Simulation summary

| compound | symmetry | system | functional | remark | result | experimental value |
|---|---|---|---|---|---|---|
| Sc4SeS5 | - | sheet | HSE06 | - | calculated largest gap near EF 2.107 eV; calculated electronic gap between occupied and empty levels 2.107 eV | - |
| GaIn2AlP4 | P-42m | - | PBEsol | - | hole effective mass mh* harmonically averaged over directions 0.208 mₑ; maximum zone-centre vibrational frequency of the computational cell 404.1 cm^-1; mixing enthalpy with respect to P-43m In3GaP4 and P-43m Al3GaP4 6.957 meV/atom | - |
| (100)-oriented SnRb2O2 surface | P2_12_12_1 | 8.8 Å thin film | PET-OMat-S (machine-learned potential) | - | E_surf 0.19 J/m² | - |
| lead(II) titanate | I4/mcm | - | PBEsol | - | cell volume per atom 12.1 Å3/atom | PbTiO3 (P4mm): volume = 12.67 Å³/atom (158 K, diffraction) |
| beta-monocalcium silicate | P-1 | - | MACE-MPA-0 (machine-learned potential) | - | heat of formation -3.19 eV/atom | formation enthalpy = -1630 kJ/mol (wollastonite, 298 K, derived from reaction equilibria, phase equilibrium experiments) |
| yttrium monochloride | R-3m | sheet, 2-layer slab | r2SCAN+rVV10 | - | electronic DOS in a window of about ±0.2 eV centered on the Fermi energy 1.621 states/eV per atom | - |
| ZnSiBi2 | I-42d | - | r2SCAN | - | heat of formation 0.20 eV/atom | - |
| InSc3YN5 | Cm | V_Sc[0] defect (site 3 of 3), 30-site supercell, all Δμ = 0 relative to the elemental phases | LAK | doubtful: it includes the strain energy of another functional's geometry | E_f 9.34 eV | - |
| Ti2GeSi3 | C222 | neutral Ge-on-Ti antisite (site 1 of 3), 24-atom cell | PBEsol | - | electronic DOS in a window of about ±0.4 eV centered on the Fermi energy 0.395 states/eV per atom | - |
| (001)-oriented NiCoSi2 surface | P2_1 | 17.9 Å thin film | SevenNet-0 (machine-learned potential) | - | E_surf 0.91 J/m² | - |
| (0001)-oriented alpha-gallium sesquioxide surface | R-3c | 9.0 Å thin film | LDA | - | calculated minimum direct energy gap 2.842 eV | bulk Ga2O3 (α (corundum), R-3c): smallest direct gap = 5.3 eV |
| PbSnO2 | P4/nmm | sheet, 4-layer slab | HSE06@PBE | - | calculated minimum direct energy gap 2.424 eV | - |
| Au | Im-3m | (110) surface, 11.5 Å film | EAM (force field) | - | E_surf 0.81 J/m² | Au (Fm-3m): mean surface energy = 1.35 J/m² (solid-vapor interface) |
| corundum-type diindium trioxide | - | V_In[0] defect, 30-atom simulation cell, O-rich chemical potentials | PBEsol | - | E_f 4.79 eV | - |
| (11-20)-oriented Al2GaPAs2 surface | P3m1 | 5.9 Å thin film | HSE06@PBE | - | ionisation energy 5.77 eV | - |
| (001)-oriented CdSbS2Cl surface | Pnma | 19.2 Å thin film | LDA | - | ionisation energy 5.46 eV | - |
| CrVP2 | Imm2 | - | LDA | - | cell volume per atom 12.1 Å3/atom | - |
| YCI | - | neutral C vacancy in a sheet, 24-atom cell | PBE | - | electronic DOS in a window of about ±0.4 eV centered on the Fermi energy 0.234 states/eV per atom | - |
| PtSnSe4 | P-3m1 | - | PBE | - | electronic DOS in a window of about ±0.4 eV centered on the Fermi energy 0.210 states/eV per atom | - |
| (110)-oriented L21 GaMnCo2 surface | - | 4.0 Å thin film | PBE | - | net magnetic moment μ 1.59 μB per atom | - |
| Ga3PAsSb | P3m1 | Hg_Ga defect (next to 1 As and 3 Sb), substitution level 1/12 | LDA | - | lattice parameter a 4.007 angstrom; c lattice constant 10.06 angstrom; average distance from the impurity site to the 4 nearest atoms 2.639 angstrom; relative variation of the volume per atom 0.997 % | - |
| InAlAsBi | R3m | Se_As defect, substitution level 1/7 | r2SCAN | - | lattice parameter a 4.444 angstrom; c lattice constant 21.54 angstrom; average distance from the impurity site to the 4 nearest atoms 2.740 angstrom; relative variation of the volume per atom 1.470 % | - |
| akimotoite (MgSiO3) | R-3 | (10-11) surface, 11.7 Å film | PBE | doubtful: it includes the strain energy of another functional's geometry | E_surf 1.58 J/m² | - |
| (0001)-oriented Cu2Co surface | P-3m1 | 12.7 Å thin film | PBE | - | electronic DOS in a window of about ±0.2 eV centered on the Fermi energy 0.863 states/eV per atom; spin polarization near the Fermi level -59.58 %; maximum spin magnetic moment on a single atom 1.614 μB | - |
| GaAlAs2 | P3m1 | - | PET-MAD-S 1.6+D3(BJ) (machine-learned potential) | - | cell volume per atom 22.5 Å3/atom | - |
| (111)-oriented antifluorite dimagnesium plumbide surface | - | 4.0 Å thin film | PBEsol | - | ionisation energy 3.62 eV | - |
| (100)-oriented AlYLiSi2 surface | Imm2 | 6.0 Å thin film | PBE | - | work function 3.82 eV | - |
| (010)-oriented CSi2N4 surface | P2_1/m | 5.5 Å thin film | PBEsol | - | average nearest-neighbour interatomic distance 1.486 angstrom; slab thickness between the outermost nuclei 4.954 angstrom; minimum distance between any two atoms 1.278 angstrom | - |
| (001)-oriented Sn4Ni3 surface | C2/m | 9.9 Å thin film | MACE-MPA-0 (machine-learned potential) | - | E_surf 0.84 J/m² | - |
| (0001)-oriented β-trisilicon tetranitride surface | - | 7.3 Å thin film | r2SCAN+D4 | doubtful: it includes the strain energy of another functional's geometry | E_surf 3.18 J/m² | Si3N4 (phase not stated): mean surface energy = 1.8 J/m² (powder, clean, not oxidised) |
| (110)-oriented rock-salt scandium monosulphide surface | - | 5.5 Å thin film | optB86b-vdW | - | electronic DOS in a window of about ±0.2 eV centered on the Fermi energy 0.685 states/eV per atom | - |
| hafnium(IV) oxide | P-3m1 | F_O defect, substitution level 1/18 | PBE+D3(BJ) | - | substitution energy E_sub 1.68 eV | - |